Simulation summary

Compound  Symmetry  Case  measured  Functional  Remark  Result
rhombohedral DyO2Rb  No. 166  -  -  DFT (r2SCAN)  -  magnetic moment 1.25 Bohr magnetons per atom
rhombohedral GaMg2(10-10)  No. 155  6.2 Å thin film  -  DFT (r2SCAN)  -  density of states within about 0.2 eV of the Fermi energy 0.398 states/eV per atom
hexagonal C2Cr4PZn  No. 187  Al_Zn defect, 1 out of 4  -  PBEsol+DMFT  -  maximum dynamically screened moment of a d shell in the paramagnetic state 0.622 μB; largest instantaneous d-shell magnetic moment 2.103 μB
rhombohedral AsCuGeTe  No. 160  neutral Va_Ge defect, 28-atom simulation cell, with respect to the elemental phases  -  DFT (r2SCAN)  -  formation energy E_f 0.92 eV
Ba8ZnHg3O12  P1  -  -  DFT (r2SCAN)  -  CBM effective mass 0.62 m0
Sc3Co2Pd  P4/mmm  -  -  PBEsol+SOC  -  magnetic moment 0.14 Bohr magnetons per atom
rhombohedral Pb4S2SeTe(10-10)  No. 166  6.2 Å thin film  -  DFT (PBEsol)  -  E_vac − E_VBM 4.58 eV
rutile MgF2  P42/mnm  (101) surface, 12.8 Å film  -  r²SCAN+D4  -  conduction band minimum below the vacuum level 1.70 eV
orthorhombic Br3CaCs(110)  No. 63  12.4 Å thin film  -  DFT (r2SCAN)  -  E_vac − E_VBM 6.56 eV
orthorhombic Pb3Se3SnTe  No. 38  Na_Pb defect (next to 4 Se and 2 Te), 1 out of 12  -  DFT (r2SCAN)  -  lattice parameter a 4.383 Å; lattice parameter b 12.46 Å; lattice constant c 8.737 Å; average distance from the impurity site to the 6 nearest atoms 3.131 Å; volume change per atom -1.336 %
rhombohedral Ca4Mg3(10-10)  No. 148  8.6 Å thin film  -  HSEsol  doubtful: it includes the strain energy of another functional's geometry  specific surface energy 0.62 J/m2
monoclinic Ga4Y3Zn4  No. 12  neutral Va_Zn defect, 33-atom simulation cell, with respect to the elemental phases  -  MACE-MPA-0 (machine-learned potential)  -  formation energy E_f 1.00 eV
tetragonal MnPd4  No. 87  -  -  PBEsol+SOC  not the ground state  density of states within about 0.2 eV of the Fermi energy 1.106 states/eV per atom; maximum site-projected spin moment 3.882 μB; maximum absolute local orbital moment 0.015 μB
tetragonal InIr2Nb2(101)  No. 127  9.6 Å thin film  -  DFT (r2SCAN)  -  density of states within about 0.2 eV of the Fermi energy 0.670 states/eV per atom
InAlAsSb  R3m  neutral As vacancy (next to 3 Al and 1 In), 32-atom cell, from the pure elements  -  DFT (PBEsol)  -  formation energy E_f 2.92 eV
Ta7NbC4  P3m1  B substituting for C (site 4 of 4), 8.33% B  -  SG4  -  computed energy of the lowest unoccupied state relative to the highest occupied state 0.000 eV
orthorhombic S2SnSr  No. 31  neutral Va_S defect (next to 5 Sn and 1 Sr), 32-atom simulation cell, with respect to the elemental phases  -  hybrid DFT (HSE06)  -  formation energy E_f 2.61 eV
SiTaTi  -  (100)-oriented film, thickness: approx. 11 Å, indexing: ordered cell, substitution: Zr for outermost Ti  -  hybrid DFT (HSE06)  -  density of states within about 0.2 eV of the Fermi energy 0.546 states/eV per atom
trigonal MgO2Zn  No. 156  Al_Zn defect (site 1 of 3), 11.1% Al substitution  MgO2Zn (alloy, P63mc): band gap 4.5 eV (film)  DFT (PBEsol)  -  computed maximum bandgap in the neighbourhood of the Fermi energy 1.448 eV; computed energy of the lowest unoccupied state relative to the highest occupied state 0.000 eV
cubic GeNi2O4  No. 227  -  -  DFT (LDA)  -  computed maximum bandgap in the neighbourhood of the Fermi energy 0.489 eV; computed energy of the lowest unoccupied state relative to the highest occupied state 0.489 eV
monoclinic In6Mn3Zr  No. 6  -  -  PBEsol+DMFT  -  maximum dynamically screened moment of a d shell in the paramagnetic state 3.658 μB; largest instantaneous d-shell magnetic moment 3.775 μB
Ca5Pd4Ag  P4/mmm  (110) surface, 7.4 Å film  -  DFT (PBEsol)  -  specific surface energy 0.81 J/m2
rhombohedral Bi2InTe4  No. 166  neutral Bi_i defect, 28 atoms per supercell  -  r²SCAN+D3(BJ)  -  displacement d_max of the most displaced host atom 0.327 Å
Ag2AlTe3  Cc  (010) surface, 19.9 Å film  -  r²SCAN+SOC  -  density of states within about 0.2 eV of the Fermi energy 0.543 states/eV per atom